Simulation summary

Compound & Space group & System & Method & Remark & Result & observed \\
\hline
Ta13Cr3 & Amm2 & neutral chromium vacancy (14-fold site), 32-atom cell & DFT-r2SCAN & - & mean radial shift ⟨Δr⟩ of the defect's first neighbours (negative if inward) 0.009 Å; maximum host-atom displacement 0.155 Å & - \\
PdNi2Sn4 & C2/m & (001) surface, 15.2 Å film & r²SCAN+rVV10 & - & DOS near EF (about ±0.2 eV) 0.532 states/eV per atom & - \\
SrPdCuAsSb & P4/nmm & (100) surface, 9.0 Å film & DFT-HSE06 & doubtful: it includes the strain energy of another functional's geometry & surface energy 0.65 J/m² & - \\
CaAg2In & P63/mmc & (10-10) surface, 4.1 Å film & DFT-PBEsol & doubtful & DOS near EF (about ±0.2 eV) 0.483 states/eV per atom & - \\
BaPd4SnP2 & P4/mmm & neutral phosphorus antisite on the tin site, 32-atom cell & r²SCAN+SOC & - & DOS near EF (about ±0.4 eV) 0.547 states/eV per atom & - \\
Ta7Mo & P-1 & neutral Ta-on-Mo antisite, 32-atom cell & DFT-HSE06 & - & DOS near EF (about ±0.4 eV) 0.992 states/eV per atom & - \\
MgTl2Cl4 & C2/m & (110) surface, 10.8 Å film & DFT-HSE06 & - & surface energy 0.11 J/m² & - \\
Hf5CN4 & C2/m & (110) surface, 9.1 Å film & DFT-HSE06 & doubtful: it includes the strain energy of another functional's geometry & surface energy 2.78 J/m² & - \\
LaNi2GeSb & P4/nmm & - & DFT-r2SCAN & - & DOS near EF (about ±0.4 eV) 0.492 states/eV per atom & - \\
LaNiO6I & P312 & (11-20) surface, 7.8 Å film & HSE12s & - & magnetic moment per atom 0.07 Bohr magnetons per atom & - \\
Sr2Pd4As3 & I-4m2 & (100) surface, 6.4 Å film & DFT (LDA) & - & work function Φ 3.76 eV & - \\
Pb5STe4 & C2/m & bismuth on the lead site (next to 6 Te), 1 in 15 & DFT (LDA) & doubtful: it includes the strain energy of another functional's geometry & substitutional energy 0.80 eV & - \\
MgHg2Se2S & P1 & - & DFT-PBEsol & - & cell volume per atom 26.7 Å^3/atom & - \\
Sc2IrO6 & P42/mnm & ytterbium on the scandium site, 1 in 8 & DFT-r2SCAN & - & cell length a 4.743 Å; unit-cell edge length c 9.443 Å; doped-site bond distance d_avg, averaged over the 6 nearest neighbours 2.185 Å; relative change in volume per atom 1.267 % & - \\
NiCu2Si & I-4m2 & - & DFT (LDA) & doubtful: it includes the strain energy of another functional's geometry & formation energy from the elements -0.24 eV/atom & - \\
beta-strontium orthosilicate & - & indium on the silicon site, 1 in 4 & DSH & doubtful & calculated largest gap near EF 4.694 eV & - \\
BiNbO4 & P-1 & - & B3LYP & - & calculated largest gap near EF 4.357 eV; calculated highest occupied to lowest unoccupied eigenvalue gap 4.357 eV & band gap = 3.36 eV (powder, diffuse reflectance) \\
RbCuO2 & C2/c & (100) surface, 6.4 Å film & DFT-r2SCAN & - & calculated direct gap Eg,dir 1.740 eV & - \\
Sc2ZrN3 & P-3m1 & molybdenum on the zirconium site, 1 in 4 & DFT-PBEsol & - & substitutional energy 3.05 eV & - \\
rock-salt CrN & Fm-3m & Li substituting for Cr, 1 in 16 & r²SCAN+rVV10 & not the ground state & DOS near EF (about ±0.4 eV) 0.492 states/eV per atom; spin polarization near the Fermi level 83.93 %; total spin moment ms of the cell 41.86 Bohr magnetons; max. atomic spin moment ms 2.523 Bohr magnetons & - \\
Ge2Si3 & C2/c & (100) surface, 8.7 Å film, hydrogen-capped & TM & doubtful: it includes the strain energy of another functional's geometry & E_surf with the bulk solid and H2 molecules as reference states 0.331 J/m² & - \\
InMnVF6 & P312 & (11-20) surface, 8.2 Å film & r²SCAN+rVV10 & doubtful: it includes the strain energy of another functional's geometry & surface energy 0.45 J/m² & - \\
Rh4PdGa5 & P4/mmm & - & PET-OMat-S (machine-learned potential) & - & stiffness matrix element C44 60.31 GPa; Voigt-Reuss-Hill Poisson ratio ν_VRH 0.357; aggregate compressional wave velocity VP 4.804 km/s; shear sound speed (polycrystalline) 2.265 km/s; Debye temperature from elastic constants 312.9 K & - \\
ScTiCo8Au2 & P-4m2 & - & DFT-r2SCAN & doubtful & cell volume per atom 13.0 Å^3/atom & - \\